1. Fe3Mn8Nb in P3m1: N12 total magnetic moment per atom 0.2 Bohr magnetons per atom
2. CdSiF6 in R-3: DFT (r2SCAN) modulus of rigidity (Hill average) 23.61 GPa, Hill Young's modulus EH 56.55 GPa, elastic stiffness coefficient c11 58.20 GPa, elastic stiffness coefficient c12 -0.29 GPa, elastic stiffness coefficient c13 26.84 GPa
3. L21 FeCo2Si, +3% uniaxial strain along [111], other dimensions held: MGGAC D(E) averaged from about 0.2 eV below to about 0.2 eV above EF 0.154 states/eV per atom, average Fermi velocity 9.910 10⁵ m/s, spin polarization around the Fermi energy 84.79 %, largest local spin magnetic moment μ_spin 3.145 Bohr magnetons [measured: unstrained FeCo2Si (L2_1 full Heusler, Fm-3m): ordered moment 2.6 μB (for Fe, 300 K, XMCD at L2)]
4. Ca2CN2H2 in P-3m1: DFT-PBEsol bulk modulus B0 60 GPa
5. Ru4CoAu4 in I4/mmm, -3.6% biaxial strain in the (100) plane, other dimensions held: DFT (r2SCAN) D(E) averaged from about 0.2 eV below to about 0.2 eV above EF 0.798 states/eV per atom, spin polarization around the Fermi energy -19.50 %, largest local spin magnetic moment μ_spin 2.129 Bohr magnetons
6. GaW4Te4Se4 in F-43m: DFT (r2SCAN) (remark: doubtful: it includes the strain energy of another functional's geometry) E_form -0.4 eV/atom
7. Ba2Mg3Sb2O2 in I4/mmm: PET-OMat-S (machine-learned potential) modulus of rigidity (Hill average) 33.76 GPa, Hill Young's modulus EH 82.64 GPa, elastic stiffness coefficient c11 93.81 GPa, elastic stiffness coefficient c12 48.22 GPa, elastic stiffness coefficient c13 28.28 GPa, elastic stiffness coefficient c33 66.17 GPa
8. C14H8Se2 in P21/c, at 3 GPa: rVV10 average volume per atom 10 Å^3/atom [measured: C14H8Se2 (P21/c) at ambient pressure: volume 12.07 Å³/atom (298 K, diffraction)]
9. FeTi2Si2 in Immm, +4.5% shear strain between [001] and [010]: DFT (r2SCAN) D(E) averaged from about 0.2 eV below to about 0.2 eV above EF 0.689 states/eV per atom, strain energy Es 11.77 meV per atom, shear component of the stress tensor 6.099 GPa
10. As4Te2S in R-3m: r²SCAN0 calculated band gap Eg 0.0 eV
11. Al5IrNb2 in C2/m: r²SCAN+D3(BJ)-ATM average volume per atom 16 Å^3/atom
12. Mn4CrNb5 in P4/mmm, -4.5% biaxial strain in the (001) plane: DFT-PBEsol total magnetic moment per atom 0.0 Bohr magnetons per atom
13. ZrAlAgSe4 in I-4: DFT (r2SCAN) average volume per atom 28 Å^3/atom
14. Pb4SSeTe2 in P4mm: hybrid DFT (HSE06) average volume per atom 31 Å^3/atom
15. Ge2SnSiO8 in Pmmm, -2% uniaxial strain along [001]: DFT-PBEsol orientationally averaged effective hole mass (harmonic average) 1.367 m0, strain energy Es 5.882 meV per atom, uniaxial stress (tension positive) -9.525 GPa
16. Ga4CuPdTi2 in Amm2: DFT (r2SCAN) mass density 7.431 g/cm^3, mean distance to the closest neighbouring atom 2.543 Å, lattice constant a 6.219 Å, b 4.005 Å, lattice parameter c 9.772 Å, average Cu-site bond length (9 nearest neighbors) 2.610 Å